Calculated properties

Task: estimate the PBEsol result for Ca2GeSn3O6 (space group Cm).
Answer: ΔHf -1.78 eV per atom

Q: What does PBE+D3(BJ) give for VPBr (space group P6₃mc)?
A: The ΔHf is -0.43 eV per atom.

In experiments on NbN (phase not stated), the formation enthalpy is -59 kcal/mol (298 K).
Q: What does PET-OMat-S (machine-learned potential) give for zinc-blende NbN (space group F-43m)?
A: The ΔHf is -0.71 eV per atom.

Task: estimate the vdW-DF-cx result for Ba₃MgZn₂B₃O₉F₃ (space group R3) (remark: doubtful: it includes the strain energy of another functional's geometry).
Answer: ΔHf -2.91 eV per atom

Q: What does SevenNet-l3i5 (machine-learned potential) give for K₄CuAlF₈ (space group C2/m)?
A: The ΔHf is -2.81 eV per atom.

Q: What does PBE+D3(BJ) give for MoReS4 (space group Cm)?
A: The ΔHf is -0.71 eV per atom.

Task: estimate the PBE result for SnSi2HfO8 (space group Pmmm) (remark: doubtful: it includes the strain energy of another functional's geometry).
Answer: ΔHf -2.45 eV per atom

Task: estimate the r2SCAN+D3(BJ) result for a freestanding sheet of HfTaSSe₃ (space group Cm) (1 layer) (remark: doubtful: it includes the strain energy of another functional's geometry).
Answer: ΔHf -1.19 eV per atom

Q: What does r2SCAN give for HfSiSn2O8 (space group Immm) (remark: doubtful: it includes the strain energy of another functional's geometry)?
A: The ΔHf is -2.56 eV per atom.

Task: estimate the MS2 result for a freestanding sheet of Bi₂ScSbSe₂Te₄ (space group Pm) (1 layer) (remark: doubtful: it includes the strain energy of another functional's geometry).
Answer: ΔHf -0.48 eV per atom

Task: estimate the PBE result for ZrMoTe₈ (space group P422).
Answer: ΔHf -0.35 eV per atom

Task: estimate the LDA result for GeSi2N4 (space group Pm).
Answer: ΔHf -1.10 eV per atom

Task: estimate the r2SCAN result for Sc₂TaNbRu₄Si₄ (space group Pm).
Answer: ΔHf -0.82 eV per atom

In the lab, ThPd3 (P63/mmc) shows a formation enthalpy of -344 kJ/mol (give or take 0.033, by high-temperature direct synthesis calorimetry).
Task: estimate the r2SCAN result for TiNi3-type ThPd3 (space group P63/mmc).
Answer: ΔHf -0.96 eV per atom

Task: estimate the PET-OMat-S (machine-learned potential) result for ordered In₀.₅Ga₀.₅Sb (space group P3m1).
Answer: ΔHf -0.10 eV per atom

Q: What does PBE give for HfZr₂MoC₄ (space group Cm)?
A: The ΔHf is -0.70 eV per atom.

Q: What does LDA give for NiAs-type SnCu?
A: The ΔHf is -0.07 eV per atom.

Task: estimate the PBE result for TiSnSi8C10 (space group Pm) (remark: doubtful: it includes the strain energy of another functional's geometry).
Answer: ΔHf -0.04 eV per atom

Task: estimate the PBE result for Ta₄Nb₄C₅P₃ (space group Cm).
Answer: ΔHf -0.32 eV per atom

Q: What does PBE+D3(BJ) give for ordered Sn₀.₃₇₅Si₀.₁₂₅Ge₀.₅ (space group P4̄3m) (remark: doubtful: it includes the strain energy of another functional's geometry)?
A: The ΔHf is 0.06 eV per atom.

Task: estimate the PBE result for MnCoFe₄O₈ (space group F4̄3m) (remark: doubtful: it includes the strain energy of another functional's geometry).
Answer: ΔHf -1.27 eV per atom

Task: estimate the PBEsol result for LaY₂AlO₆ (space group R3).
Answer: ΔHf -3.35 eV per atom

Task: estimate the MACE-MPA-0 (machine-learned potential) result for Sr₄Hf₂ZrTiO₁₂ (space group P4/m).
Answer: ΔHf -3.44 eV per atom

In the lab, NaBr (Fm-3m) shows a formation enthalpy of -359.8 kJ/mol, or -1.865 eV/atom (B1, 298 K).
Task: estimate the PET-MAD-S 1.6+D3(BJ) (machine-learned potential) result for rock-salt NaBr (space group Fm3̄m).
Answer: ΔHf -1.98 eV per atom